Calculated properties

We ran SevenNet-l3i5 (machine-learned potential) on orthorhombic Ca3Te2Se in Immm, orthorhombic (remark: without LO-TO splitting) and found that its highest Γ-point phonon frequency is 174 1/cm.

When rhombohedral InGa2Ge in R-3m, rhombohedral is calculated with DFT (r2SCAN), the theoretical VBM–CBM gap is 0.0 eV.

We ran HSE06+D3(BJ) on WSeTe in C2/m (-1% biaxial strain in the (100) plane) and found that its near-Fermi-level density of states (DOS, window half-width ≈ 0.2 eV) is 0.175 states/eV per atom, its strain energy per atom is 2.916 meV/atom and its average in-plane normal stress (+ tensile, − compressive) is -2.179 GPa.

When tetragonal Ga2BP3 in I-4m2, tetragonal is calculated with PET-OMat-S (machine-learned potential), the C44 is 75.60 GPa, the Poisson's ratio (Hill) is 0.235, the theoretical Vickers hardness (H_v, empirical model) is 9.597 GPa, the longitudinal wave speed c_L in a polycrystal is 6.902 km s⁻¹, the polycrystalline shear wave velocity is 4.063 km s⁻¹ and the Debye temperature derived from elastic moduli is 516.6 K.

We ran DFT (r2SCAN) on monoclinic MoAs2 (molybdenum diarsenide) in C2/m, monoclinic ([001]–[010] shear strain: +2.25%) and found that its frequency of the lowest Γ-point optical mode (negative values denote imaginary frequencies) is 141.9 1/cm.

When rhombohedral MgSn4Se5 in R-3m, rhombohedral (-1% equibiaxial strain in (0001)) is calculated with PET-OMat-S (machine-learned potential), the strain energy per atom is 0.971 meV/atom and the average in-plane normal stress (+ tensile, − compressive) is -0.593 GPa.

When tetragonal LaIr2B2N in I4/mmm, tetragonal (under uniaxial strain of +0.8% in the [001] direction) is calculated with HSE03, the average volume per atom is 13 Å³/atom.

We ran DFT (PBEsol) on cubic AlN (aluminum nitride) in F-43m, cubic (-1.5% equibiaxial strain in (001)) and found that its frequency of the lowest Γ-point optical mode (negative values denote imaginary frequencies) is 659.3 1/cm, its orientation-averaged phonon thermal conductivity at 300 K is 311.5 W/m-K, its κ_L perpendicular to c at 300 K is 306.5 W/m-K, its κ_L along the c axis at 300 K is 321.4 W/m-K and its orientation-averaged phonon thermal conductivity at 300 K for isotopically pure material is 312.0 W/m-K. As measured, unstrained AlN (2H, P63mc) has a thermal conductivity of 2.85 W/(cm K). As measured, unstrained AlN (P63mc) has a thermal conductivity of 285 W/(m K) (295 K) and a thermal conductivity of 180 W/(m K) (substrate ceramic).